Simulation summary

## Zr3InN4 (space group Pm-3m)
DFT-r2SCAN results
N(E) within ~0.2 eV of E$_{F}$: 0.284 states/eV per atom
VRH shear modulus G: 119.4 GPa
Hill-averaged Young's modulus: 304.1 GPa
elastic tensor component C$_{11}$: 441.6 GPa
elastic tensor component C$_{12}$: 115.6 GPa
elastic tensor component C$_{44}$: 96.71 GPa

## ZrSiC$_{2}$ (space group P3m1, No. 156)
DFT-PBEsol results
volume per atom: 13.2 A^3/atom

## theta-TaN (space group P-6m2)
DFT-PBEsol results
volume per atom: 10.6 A^3/atom
experiment: volume 10.78 Å³/atom (diffraction)

## NbZrS$_{2}$Te$_{2}$, sheet, in-plane strain: -1.2%, biaxial
DFT-PBEsol results
N(E) within ~0.2 eV of E$_{F}$: 0.520 states/eV per atom
E$_{strain}$: 2.817 meV per atom
average in-plane stress (tensile positive): -1.022 N/m

## ordered CuIn$_{0.5}$Al$_{0.5}$Se$_{2}$ (space group P$\bar{3}$m1, No. 164)
MACE-MPA-0 (machine-learned potential) results
remark: without LO-TO splitting
highest Γ-point phonon frequency: 328 cm⁻¹

## PtNiGeSi (space group Pmn21), +3% uniaxial strain along [010], other dimensions held
DFT (LDA) results
average nearest-neighbor distance: 2.399 Å
shortest center-to-vertex distance in the Si coordination polyhedron: 2.359 Å
maximum distance from Si to its first-shell neighbors: 2.484 Å

## ordered Mg$_{0.5}$Cd$_{0.5}$Ca$_{4}$Se$_{5}$ (space group P3m1, No. 156)
HSE06@PBE results
calculated electronic band gap: 1.99 eV

## double perovskite La$_{2}$CrFeO$_{6}$ (space group R$\bar{3}$, No. 148), uniaxial [1$\bar{1}$00] strain of +3%, laterally clamped
DFT-PBEsol results
average nearest-neighbor distance: 2.050 Å
shortest center-to-vertex distance in the Cr coordination polyhedron: 1.941 Å
maximum distance from Cr to its first-shell neighbors: 1.961 Å

## wurtzite cadmium(II) telluride (space group P6$_{3}$mc, No. 186), +2% (0001) biaxial strain
DFT-PBE results
volume per atom: 37.2 A^3/atom
experiment: unstrained CdTe (F-43m): volume 34.01 Å³/atom (diffraction)

## tungsten sulfide selenide (WSeS) (space group P$\bar{6}$m2, No. 187), +1.2% (0001) biaxial strain
GFN1-xTB (tight binding) results
volume per atom: 18.3 A^3/atom

## ordered In$_{0.4}$Al$_{0.4}$Ga$_{0.2}$Sb (space group C2, No. 5)
DFT (LDA) results
remark: doubtful: it includes the strain energy of another functional's geometry
ΔE$_{f}$: -0.12 eV/atom

## delta′-niobium mononitride (space group P6$_{3}$/mmc, No. 194), +1% axial strain in the [0001] direction
PET-OMAD-S (machine-learned potential) results
remark: without LO-TO splitting
highest Γ-point phonon frequency: 649 cm⁻¹

## Ga$_{2}$InPAs$_{2}$ (space group I$\bar{4}$m2, No. 119)
DFT-PBEsol results
volume per atom: 23.5 A^3/atom

## niobium(V) oxychloride (NbOCl$_{3}$) (space group P4$_{2}$/mnm, No. 136), at 3 gigapascals
DFT (LDA) results
volume per atom: 19.0 A^3/atom
experiment: NbOCl3 (P42/mnm) at ambient pressure: volume 23.40 Å³/atom (diffraction)

## Mg$_{2}$Cu$_{3}$O$_{5}$ (space group Imm2, No. 44)
DFT-r2SCAN results
mass density: 4.636 g/cm^3
average nearest-neighbor distance: 1.934 Å
unit-cell edge length a: 3.209 Å
b lattice parameter: 15.78 Å
c: 4.516 Å
mean Cu-site bond distance (CN = 4): 1.947 Å

## LiBaGaP$_{2}$ (space group I$\bar{4}$m2, No. 119)
DFT-PBEsol results
volume per atom: 20.6 A^3/atom

## arsenic(III) iodide (AsI$_{3}$) (space group R$\bar{3}$, No. 148)
r2SCAN+D3(BJ) results
volume per atom: 38.6 A^3/atom
experiment: volume 40.19 Å³/atom (diffraction)

## GaSiGe2 (space group P1), P1 order with 62% unlike pairs
MACE-MPA-0 (machine-learned potential) results
compression modulus: 56 GPa

## zincblende cuprous chloride, -1.5% (110) biaxial strain
DFT-PBEsol results
volume per atom: 18.8 A^3/atom
experiment: unstrained CuCl (F-43m): volume 19.90 Å³/atom (diffraction)

## ZrN (space group P63/mmc), -0.5% biaxial strain in the (11-20) plane
WC results
calculated electronic band gap: 0.00 eV
experiment: unstrained ZrN (Fm-3m): band gap 0 eV (a metal, no gap)

## zirconium orthosilicate (ZrSiO$_{4}$) (space group R$\bar{3}$m, No. 166)
HSE06@PBE results
calculated electronic band gap: 5.50 eV
experiment: ZrSiO4 (phase not stated): band gap 6.5 eV

## ScTaO4 (space group Pc)
SevenNet-0 (machine-learned potential) results
ΔE$_{f}$: -3.19 eV/atom

## SbSBr, sheet, on the lattice of NiSBr
rev-vdW-DF2 results
N(E) within ~0.2 eV of E$_{F}$: 0.439 states/eV per atom

## Li$_{4}$CuCoO$_{4}$ (space group P2/m, No. 10)
DFT-PBE results
volume per atom: 9.6 A^3/atom

## dhcp elemental iron
DFT-PBEsol results
remark: doubtful
volume per atom: 10.0 A^3/atom
experiment: Fe (Im-3m): volume 11.73 Å³/atom (diffraction)

## Na4Br3Cl (space group Pm-3m), at 0.5 GPa
DFT-PBEsol results
volume per atom: 24.6 A^3/atom

## Be$_{3}$CS (space group P3m1, No. 156)
TPSS results
calculated electronic band gap: 1.57 eV

## Tl2ClBr (space group R-3m)
WC results
elastic tensor component C$_{33}$: 27.86 GPa
elastic tensor component C$_{44}$: 16.92 GPa
Poisson's ratio (Voigt–Reuss–Hill average): 0.349
longitudinal wave velocity of the polycrystalline aggregate: 2.327 km/s
polycrystalline transverse sound velocity: 1.120 km/s
Debye temperature derived from elastic moduli: 116.2 K

## K$_{4}$PtPdF$_{12}$ (space group R$\bar{3}$m, No. 166)
PBE0@PBE results
calculated direct band gap: 4.535 eV

## TiCrN$_{2}$ (space group P4/mmm, No. 123), +1.2% (110) biaxial strain
DFT (LDA) results
N(E) within ~0.2 eV of E$_{F}$: 0.515 states/eV per atom
mean Fermi speed: 4.177 10⁵ m/s
spin polarization near the Fermi level: 22.88 %
largest on-site spin moment: 2.075 μ_B
E$_{strain}$: 5.454 meV per atom
avg. in-plane stress (+ = tension): 8.315 GPa

## ordered Mg$_{0.4}$Zn$_{0.6}$O (space group R3m, No. 160)
PBEsol+D3(BJ) results
m$_{e}$*: 0.21 m₀

## iron(II) chloride (FeCl$_{2}$) (space group C2/m, No. 12), -3% (001) biaxial strain
DFT-PBEsol results
remark: not the ground state; doubtful
N(E) within ~0.4 eV of E$_{F}$: 0.988 states/eV per atom